DFT results

Q: What does r2SCAN+rVV10 give for C26H20N2O2S4 (P-1)?
A: The second-order elastic constant C11 is 23.4 GPa, the second-order elastic constant C12 is 9.2 GPa, the second-order elastic constant C13 is 3.8 GPa, the second-order elastic constant C22 is 15.3 GPa, the second-order elastic constant C23 is 8.1 GPa and the second-order elastic constant C33 is 28.9 GPa.

Task: estimate the r2SCAN+rVV10 result for C8H2Mn2O6 (R-3).
Answer: shortest H–C distance 1.08 Å, shortest C–O distance 1.26 Å, shortest C–C bond length 1.39 Å and shortest Mn–O distance 2.05 Å

Q: What does DFT (r2SCAN) give for Ba4AgSb3O12 (Im-3m)?
A: The η of the EFG at Sb is 0.00, the modulus of the antimony nuclear quadrupole coupling e²Qq/h is 407 MHz and the highest-frequency Sb NQR line is 122 MHz.

Q: What does DFT (r2SCAN) give for LaAgAl2Si (Imm2)?
A: The La 5d partial density of states at the Fermi level per eV per La atom is 0.42, the La 4f partial density of states at the Fermi level per eV per La atom is 0.14, the Ag 4d partial density of states at the Fermi level per eV per Ag atom is 0.053, the Al 3p partial density of states at the Fermi level per eV per Al atom is 0.15 and the Si 3p partial density of states at the Fermi level per eV per Si atom is 0.17.

Q: What does DFT (r2SCAN) give for Sr2VO4Cl (Pbcm)?
A: The electron effective mass m* is 6.40 m_e.

Task: estimate the DFT (r2SCAN) result for Ba2In2Sn7 (C2/m).
Answer: real part of the relative permittivity at 633 nm -2.3 and imaginary part of the dielectric function at 633 nm 24

Q: What does DFT (r2SCAN) give for SrYAu2Ga2 (P-3m1)?
A: The volume is 22.9 Å3/atom.

Q: What does DFT (r2SCAN) give for Y6RuIn2 (Pmm2)?
A: The volume dependence of the magnetic moment, ∂ln m/∂ln V is -0.63 and the bulk modulus −V(∂P/∂V) is 57.2 GPa.

Task: estimate the hybrid DFT (HSE06) result for KLuS2 (R-3m).
Answer: theoretical E_gap 3.32 eV
Experimentally, it has an optical gap of 4.03 eV (at room temperature, by photoluminescence excitation, on Eu-doped single-crystalline platelets).

Task: estimate the DFT (r2SCAN) result for La6Pt5Cu (P-1).
Answer: La 5d partial density of states at the Fermi level per eV per La atom 0.79, La 4f partial density of states at the Fermi level per eV per La atom 0.097, Pt 5d partial density of states at the Fermi level per eV per Pt atom 0.13 and Cu 3d partial density of states at the Fermi level per eV per Cu atom 0.091

Q: What does r2SCAN+rVV10 give for TeO2 (P-1)?
A: The electron mass 18° off the [111] direction is 0.47 m_e, the electron mass 10° off the [1−11] direction is 0.94 m_e and the electron mass 20° off the [10−1] direction is 1.5 m_e.

Q: What does r2SCAN+U shifted to the HSE06 gap give for cubic perovskite RbCoF3?
A: The long-wavelength index of refraction is 1.54, the electronic part of the relative permittivity (ε_el) is 2.37, the real refractive index (589 nm) is 1.55, the Abbe number is 76, the direct optical absorption onset E_onset at 1 μm⁻¹ is 6.24 eV and the theoretical optical absorption onset relative to E_g is 1.13 eV.
In the lab, RbCoF3 (Pm-3m) shows a refractive index of 1.511 (at 589 nm) and an electronic permittivity of 2.18 (infrared reflectivity fit).

Task: estimate the DFT (r2SCAN) result for V2AuAl (P4/mmm).
Answer: second-order elastic constant C11 165 GPa, second-order elastic constant C12 160 GPa, second-order elastic constant C13 93.8 GPa, second-order elastic constant C33 282 GPa, second-order elastic constant C44 111 GPa and second-order elastic constant C66 106 GPa

Q: What does DFT (r2SCAN) give for Ag3CrO6 (Cmc2_1)?
A: The saturation magnetic polarisation J_s is 0.085 T and the spin polarisation at the Fermi level is -73 %.

Task: estimate the r2SCAN+rVV10 result for CsICl2 (R-3m).
Answer: modulus of the iodine nuclear quadrupole coupling e²Qq/h 2994 MHz, highest-frequency I NQR line 898 MHz, V_zz(Cl) 21.0 ×10²¹ V/m², η of the EFG at Cl 0.00, modulus of the chlorine nuclear quadrupole coupling e²Qq/h 41.5 MHz and highest-frequency Cl NQR line 20.8 MHz

Task: estimate the DFT (r2SCAN) result for Ag5Zn2F12 (C2/m).
Answer: largest spin magnetic moment in an atom-centered sphere 0.46 Bohr magnetons